First-principles data

compound & space group & functional & ΔEf [eV/atom] & experiment \\
\hline
Tl2In2Ga2Te9 & P-4 & r²SCAN & -0.37 & - \\
Bi2Te2Se & R-3m, no. 166 & HSE06+D3 & -0.33 & formation enthalpy = -102 kJ/mol, or -0.211 eV per atom (at 298 K, by electromotive force measurements) \\
CsTi3GeBi4 & P6/mmm, no. 191 & r²SCAN & -0.37 & - \\
BiSr2Br & R-3m, no. 166 & r2SCAN+rVV10 & -1.59 & - \\